First-principles data

HSE06@PBE predicts that ordered Hf0.5Zr0.5O2 (space group P2_1/c) has a theoretical minimum direct energy gap of 5.686 eV.
LDA gives the (110) surface of zinc-blende GaSb (space group F-43m) (8.6 Å film) a theoretical minimum direct energy gap of 1.033 eV. As measured, bulk GaSb (zinc blende, F-43m) has a band gap of 0.73 eV (300 K, direct).
PBEsol predicts that the (010) surface of Sb4S3Te3 (space group C2/m) (8.2 Å film) has a theoretical minimum direct energy gap of 0.822 eV.
PBE0@PBE predicts that NaBiTe2(11-20) (space group R3m) (10.5 Å film) has a theoretical minimum direct energy gap of 2.200 eV.
PBE gives chalcopyrite CdGeAs2(110) (8.4 Å film) a theoretical minimum direct energy gap of 0.856 eV. In the lab, bulk CdGeAs2 (I-42d) shows a band gap of 0.53 eV (0 K).
PBE+D3(BJ) predicts that WMoTe4 (space group Cm) has a theoretical minimum direct energy gap of 0.961 eV.
LDA predicts that a sheet of GeBi2Te4 (space group R-3m) (1 layer) has a theoretical minimum direct energy gap of 1.130 eV. Measurements on bulk GeBi2Te4 (R-3m) find a band gap of 0.18 eV.
HSE06 gives a 2D sheet of BeCl2 (space group P-3m1) (2 layers) a theoretical minimum direct energy gap of 7.746 eV.
HSE03 predicts that TlPbI3 (space group Cmcm) has a theoretical minimum direct energy gap of 2.673 eV. When it is measured, the band gap is 2.3 eV.
PBE predicts that ordered Cd0.5Zn0.5S(11-20) (space group P3m1) (6.0 Å film) has a theoretical minimum direct energy gap of 2.222 eV.
r²SCAN+rVV10 gives the (11-20) surface of WSiC2 (space group P3m1) (4.6 Å film) a theoretical minimum direct energy gap of 0.374 eV.
HSE06 gives a (001)-oriented surface of altaite (PbTe) (16.4 Å film) a theoretical minimum direct energy gap of 1.288 eV. In the lab, bulk PbTe (rocksalt, Fm-3m) shows a smallest direct gap of 0.32 eV (300 K, direct).
PBEsol+D3(BJ) predicts that a 2D sheet of Zn2PBr (space group P3m1) (1 layer) has a theoretical minimum direct energy gap of 0.615 eV.
r2SCAN predicts that MgCd2SeTe2(11-20) (space group P3m1) (6.7 Å film) has a theoretical minimum direct energy gap of 2.246 eV.
optB88-vdW predicts that a 2D sheet of WSSe (space group Cm) (2 layers) has a theoretical minimum direct energy gap of 1.543 eV. Measurements on WSSe (alloy, P63/mmc) find an optical gap of 1.77 eV (1 layer, micro-photoluminescence peak).
HSE06@PBE gives ordered Sn0.25Si0.75(100) (space group Fmm2) (8.1 Å film, hydrogen-capped) a theoretical minimum direct energy gap of 1.812 eV.
HSE06@PBE gives wurtzite ZnS(10-10) (space group P6_3mc) (13.1 Å film) a theoretical minimum direct energy gap of 3.421 eV. Measurements on bulk ZnS (2H, P63mc) find a band gap of 3.91 eV (2 K, gap at Gamma).
HSE06 predicts that a 2D sheet of ordered In0.5Ga0.5Te (space group Pm) (1 layer) has a theoretical minimum direct energy gap of 2.268 eV.
HSE06@PBE predicts that a sheet of beta-MgCl2 (space group P-3m1) (2 layers) has a theoretical minimum direct energy gap of 7.332 eV. In experiments on bulk MgCl2 (R-3m), the band gap is 9.2 eV.
PBE gives orthorhombic SnS(010) (space group Pnma) (8.0 Å film) a theoretical minimum direct energy gap of 1.137 eV. In the lab, bulk SnS (orthorhombic alpha, Pnma) shows a smallest direct gap of 1.5 eV.
r2SCAN gives tetragonal zircon BiVO4 (space group I41/amd) a theoretical minimum direct energy gap of 2.848 eV.
HSE06 predicts that the (110) surface of zinc-blende AlAs (space group F-43m) (12.2 Å film) has a theoretical minimum direct energy gap of 2.311 eV. Experimentally, bulk AlAs (zincblende, F-43m) has a smallest direct gap of 3.03 eV (300 K, excitonic gap, high impurity content, photoluminescence).
r²SCAN+D3(BJ)-ATM gives a 2D sheet of ordered SnSe1.25S0.75 (space group Cm) (1 layer) a theoretical minimum direct energy gap of 1.228 eV.
PBE gives BaTa2O6 (space group Pbam) a theoretical minimum direct energy gap of 3.473 eV. In experiments on BaTa2O6 (tetragonal, P4/mbm), the band gap is 3.8 eV.
r2SCAN predicts that SiC (space group P-6m2) has a theoretical minimum direct energy gap of 2.306 eV. As measured, SiC (cubic, F-43m) has a smallest direct gap of 6.0 eV (300 K).
r²SCAN+D3(BJ)-ATM gives ferroelectric LiTaO3(11-20) (space group R3c) (7.8 Å film) a theoretical minimum direct energy gap of 3.600 eV. Experiment gives bulk LiTaO3 (R3c) a smallest direct gap of 4.9 eV (298 K).
PBEsol gives CdHg2Se3(11-20) (space group P3m1) (8.7 Å film) a theoretical minimum direct energy gap of 0.760 eV.
HSEsol predicts that the (100) surface of GeSiO4 (space group P-421m) (8.6 Å film) has a theoretical minimum direct energy gap of 4.876 eV.
PBE+D3 predicts that a 2D sheet of ordered Ga0.5Al0.5Te (space group P3m1) (1 layer) has a theoretical minimum direct energy gap of 2.413 eV.
HSE06@PBE gives LaAgZnAs2 (space group P3m1) a theoretical minimum direct energy gap of 0.673 eV.
HSE06@PBE gives the (100) surface of Cs2PdI6 (space group I4/mmm) (13.3 Å film) a theoretical minimum direct energy gap of 1.321 eV.
HSE06@PBE predicts that CaC2-type BaO2(110) (16.0 Å film) (remark: doubtful: the cell, or its vacuum, may be too small for this result) has a theoretical minimum direct energy gap of 3.828 eV.